When the (11-20) face of wurtzite InP (P6_3mc, hexagonal) (14.7 Å thick) is calculated with GGA-PBEsol, the ionization potential (IP) is 5.2 eV. Measurements on InP (F-43m) find an ionisation energy of 5.7 eV (photoemission threshold).
We ran r2SCAN0 on the (010) face of AlGaN6Sc4 (C2/m, monoclinic) (9.2 Å thick) and found that its ionization potential (IP) is 4.4 eV.
When the (110) face of rock-salt ClK (Fm-3m, cubic) (11.0 Å thick) is calculated with HSE06@PBE, the ionization potential (IP) is 6.8 eV. Measurements on ClK (Fm-3m) find an ionisation energy of 8.72 eV (photoelectric threshold).
When the (010) face of Al2GaIn3N6 (Cm, monoclinic) (5.0 Å thick) is calculated with PBE0@PBE, the ionization potential (IP) is 6.3 eV.
When Sb substituting for Se in a sheet of Sn2PtS4Se2 (1 in 6) is calculated with HSE06 (remark: doubtful), the ionization potential (IP) is 6.0 eV.
When the (001) face of O3SnZn (C2/m, monoclinic) (17.7 Å thick) is calculated with PBE+D3(BJ), the ionization potential (IP) is 7.5 eV.
We ran GGA-PBE on the (11-20) face of Ga2NP (R3m, rhombohedral) (7.1 Å thick) and found that its ionization potential (IP) is 5.3 eV.
We ran LDA on the (010) face of Al2As3Ga (Imm2, orthorhombic) (18.3 Å thick) and found that its ionization potential (IP) is 5.3 eV.
We ran GGA-PBEsol on the (001) face of ordered Sc0.5In0.5N (I4_1/amd, tetragonal) (6.8 Å thick) and found that its ionization potential (IP) is 3.9 eV.
When the (100) face of GeLi2O3 (Cmc2_1, orthorhombic) (9.6 Å thick) is calculated with HSE06@PBE, the ionization potential (IP) is 7.6 eV.
When a (100) film of GeTe (about 12 Å thick, with Pb for the outermost Ge) is calculated with HSE03, the ionization potential (IP) is 4.0 eV.
When the (100) face of orthorhombic MgN2Si (8.0 Å thick) is calculated with GGA-PBE, the ionization potential (IP) is 4.8 eV.
We ran GGA-PBEsol on the (11-20) face of Al2As2GaP (P3m1, trigonal) (7.9 Å thick) and found that its ionization potential (IP) is 5.4 eV.
When the (100) face of ordered Ga0.5Al0.5P (P-4m2, tetragonal) (13.6 Å thick) is calculated with GGA-PBEsol, the ionization potential (IP) is 5.5 eV.
When the (11-20) face of wurtzite CdS (10.3 Å thick) is calculated with HSE06@PBE, the ionization potential (IP) is 6.7 eV. Experimentally, CdS (P63mc) has an ionisation energy of 7.26 eV (photoemission).
When the (11-20) face of AsClMg2 (R3m, rhombohedral) (8.7 Å thick) is calculated with LAK, the ionization potential (IP) is 5.5 eV.
When a two-dimensional structure of ordered W0.5Mo0.5O2 (Cm, monoclinic) (2L) is calculated with GGA-PBE, the ionization potential (IP) is 6.5 eV.
We ran GGA-PBE on a (110)-cut slab of ClNa (film thickness ~8 Å) and found that its ionization potential (IP) is 6.4 eV.
When the (110) face of BaF4Zn (Cmc2_1, orthorhombic) (8.0 Å thick) is calculated with RPBE, the ionization potential (IP) is 6.0 eV.
When the (100) face of As3GaIn2 (Imm2, orthorhombic) (8.5 Å thick) is calculated with GGA-PBE, the ionization potential (IP) is 4.9 eV.
When the (110) face of InN3Sc2 (I4/mmm, tetragonal) (4.5 Å thick) is calculated with LDA, the ionization potential (IP) is 4.3 eV.
When the (010) surface of KAgO2 (P21/c) (5.6 Å film) is calculated with HSE06@PBE (remark: doubtful: the step to a band edge, which was taken from another method's bands, may not hold here), the ionization potential (IP) is 5.5 eV.
We ran GGA-PBEsol on the (100) face of F4MgNi (Cmmm, orthorhombic) (9.9 Å thick) and found that its ionization potential (IP) is 7.3 eV.
We ran HSE06@PBE on the (11-20) face of Al2AsInP2 (P3m1, trigonal) (8.0 Å thick) and found that its ionization potential (IP) is 5.9 eV.